First-principles data

In experiments on undoped AgCd2GaS4 (Pmn21), the band gap is 2.15 eV (300 K). According to evGW0@r2SCAN, a C_S center (site 1 of 3) in wurtz-stannite AgCd2GaS4 (substitution level 1/16) (remark: doubtful) has a calculated widest band gap in the vicinity of the Fermi level of 1.014 eV.

When Cd0.5Zn0.5S0.5Se0.5 (wurtzite, P63mc) is measured, the band gap is 2.45 eV (film, 300 K, optical transmission). According to DFT-PBEsol, a neutral Zn vacancy (site 2 of 4) in CdZnSSe in R3m (48-atom cell) (remark: doubtful: the moment doesn't fit the electron count, so bands are partly filled on this k-mesh) has a calculated widest band gap in the vicinity of the Fermi level of 0.629 eV and a calculated ε(lowest unoccupied) − ε(highest occupied) of 0.000 eV.

In the lab, undoped MgSiN2 (Pna21) shows a band gap of 5.6 eV (X-ray emission and absorption). According to AM05, a Se_N center (site 1 of 2) in β-NaFeO2-type magnesium silicon nitride (substitution level 1/16) has a calculated widest band gap in the vicinity of the Fermi level of 2.855 eV and a calculated ε(lowest unoccupied) − ε(highest occupied) of 0.256 eV.

According to DFT-HSE06, monoclinic gadolinium digermanate in #12 has a calculated widest band gap in the vicinity of the Fermi level of 5.630 eV, a calculated ε(lowest unoccupied) − ε(highest occupied) of 5.630 eV and a largest atomic spin magnetic moment of 6.927 Bohr magnetons.

At the TM level, a Se_Te center (10-fold site) in orthorhombic La2STe2 in #36 (substitution level 1/12) shows a calculated widest band gap in the vicinity of the Fermi level of 1.315 eV and a calculated ε(lowest unoccupied) − ε(highest occupied) of 1.315 eV.

According to DFT-PBEsol, a Br_S center in monoclinic CuBSSe in #9 (substitution level 1/10) has a calculated widest band gap in the vicinity of the Fermi level of 0.805 eV and a calculated ε(lowest unoccupied) − ε(highest occupied) of 0.078 eV.

At the DFT-HSE06 level, a Zn_Hg^× center (site 1 of 3) in orthorhombic CdHg3ZnSe5 in #44 (supercell of 30 atoms) shows a calculated widest band gap in the vicinity of the Fermi level of 0.649 eV and a calculated ε(lowest unoccupied) − ε(highest occupied) of 0.649 eV.

As measured, undoped Bi2OS2 (tetragonal layered, CeOBiS2 type, P4/nmm) has a band gap of 0.99 eV (powder, diffuse reflectance). According to DFT-HSE06, Mg substituting for Bi in Bi2OS2 in Ibam (1 in 12) has a calculated widest band gap in the vicinity of the Fermi level of 1.692 eV and a calculated ε(lowest unoccupied) − ε(highest occupied) of 0.000 eV.